AlSiP (P3m1) by r2SCAN+rVV10 -> mean atomic volume 20.4 Å^3/atom
ScAsO4 (Cmmm), temperature: 300, mass of: As, mass: 121.8 by Boltzmann equation in r2SCAN, with As's mass set to 121.8 -> relative coherence contribution to the lattice thermal conductivity at 300 K (BTE, r2SCAN, one element's mass changed) 2.43 %, four-phonon scattering fraction for heat-carrying modes at 300 K from the Boltzmann transport equation with r2SCAN and an altered atomic mass for one element 5.2 %, phonon MFP at 50% κL accumulation at 300 K from the r2SCAN BTE with the atomic mass of one element modified 31.9 nm, a-axis lattice thermal conductivity κ_lat at 300 K with mass substitution on one element (r2SCAN, phonon BTE) 11.18 W/(m K), b-direction κph at 300 K from the Peierls–Boltzmann equation at the r²SCAN level, with one element assigned a different atomic mass 18.90 W/(m K), κph ∥ c (300 K, phonon BTE, DFT-r2SCAN, modified mass for one element) 28.48 W/(m K)
hexagonal silicon phosphide (SiP) (P6_3/mmc, No. 194) by r2SCAN+rVV10 -> computed energy gap 0.50 eV; vs experimental value: SiP (Cmc21): band gap = 1.71 eV
CdSb2 (I4122), temperature: 300 by derived from AMSET without the carriers' screening of phonons (r2SCAN's bands fitted to HSE06's, with spin-orbit coupling), and from the phonons' Boltzmann equation (r2SCAN+rVV10) -> maximum p-type thermoelectric figure of merit at 300 K (calculated κL) 0.39
Sr2Ga2O5 (Pbca) by r²SCAN -> bulk modulus B 80 GPa
orthorhombic MgAl5 (Cmcm, No. 63) by optB86b-vdW -> mean atomic volume 17.4 Å^3/atom
Lu5CN4 (I4/m) by r²SCAN -> root-mean-square Fermi speed ⟨v_F²⟩^(1/2) 4.38 10⁵ m/s, ωp,a 2.52 eV, ωp (E ∥ b) 2.52 eV, plasma energy along the c direction 4.26 eV
cubic Sr2CrVO6 (Fm-3m, No. 225) by r2SCAN+U, with HSE06's ε∞ -> static k value 37.9
orthorhombic AlHO (Cmmm, No. 65) by r²SCAN -> ΔHf -1.77 eV/atom
chalcopyrite ZnGeAs2 (I-42d) by HSE06 -> computed energy gap 1.04 eV; vs experimental value: band gap = 1.15 eV (chalcopyrite, at Γ)
ilmenite-type calcium stannate by HSE06 -> ΔHf -2.30 eV/atom
Ti4N3 (R-3m) by r²SCAN -> current spin polarization (I_maj − I_min)/(I_maj + I_min) 0.00 %, smallest principal value of the plasma frequency tensor 3.29 eV, maximum plasma frequency over all directions 3.96 eV, ρλ product 13.7 10⁻¹⁶ Ω m², ρ × λ (best axis) 11.3 10⁻¹⁶ Ω m², resistivity scaling figure of merit ρ0 × λ (worst axis) 15.2 10⁻¹⁶ Ω m²